Computed values

- ordered In₀.₇₅Al₀.₂₅Sb(112̄0) surface (P3m1), 4.5 Å thin film: HSE06 mean distance to the nearest neighbour 2.724 Å, distance between the film's outermost nuclei 2.981 Å, shortest distance between two atoms 2.624 Å
- kesterite copper zinc tin selenide, I_Se center, sublattice concentration 1/20: PBEsol calculated gap between filled and empty levels 0.000 eV
- Cu₃SrGe₂ (P6₃/mmc), Ag_Cu center (7-fold site), sublattice concentration 1/18: r²SCAN density of states within about 0.4 eV of the Fermi level 0.378 states/eV per atom
- GaBNP (Pmc2₁), Al_B center, sublattice concentration 1/8: HSE06 (remark: doubtful: it includes the strain energy of another functional's geometry) substitution energy -0.9 eV
- PbZrF6 (Cmme), (110) surface, 9.3 Å film: vdW-DF-C09 (remark: doubtful: it includes the strain energy of another functional's geometry) surface energy 0.6 J/m2
- 1T-niobium(IV) selenide, Sr_Nb center, sublattice concentration 1/9: rVV10 substitution energy 0.2 eV
- CoTi₂ (Fd3̄m), Mg_Ti center (6-fold site), sublattice concentration 1/16: SevenNet-0 (machine-learned potential) substitution energy 0.8 eV
- barium fluosilicate (Fm3̄m): SevenNet-0 (machine-learned potential) energy of formation -3.5 eV/atom; vs experiment: BaSiF6 (R-3m): formation enthalpy = -2894 kJ/mol (298 K)
- Zn₂Cd₄S₅Te (P3m1), neutral V_S center (site 2 of 5), relative to the pure elements, supercell of 36 atoms: HSE06 (remark: doubtful: it includes the strain energy of another functional's geometry) defect formation energy 2.9 eV
- Au₆Pd₃Mn₂ (C2/m): WC (remark: doubtful: it includes the strain energy of another functional's geometry) energy of formation -0.1 eV/atom
- HgCdMg₂Te₄(112̄0) surface (P3m1), 11.4 Å thin film: vdW-DF2 ionization energy 5.4 eV
- L12 Pd₃Y: MEAM (force field) volume 17 Å³/atom; vs experiment: volume = 16.74 Å³/atom (diffraction)
- Zn₂RuZr₃(101̄0) surface (P3̄m1), 8.0 Å thin film: MACE-MPA-0 (machine-learned potential) surface energy 1.6 J/m2
- VNbCSn(112̄0) surface (P6̄m2), 4.7 Å thin film: HSE12 calculated band gap 0.0 eV
- ordered InP₀.₈Sb₀.₂(010) surface (Cm), 6.4 Å thin film: PBEsol surface energy 0.6 J/m2
- TiZr₂Mg (P4/mmm), neutral Hᵢ center, 36-atom host supercell: PBEsol density of states within about 0.4 eV of the Fermi level 0.885 states/eV per atom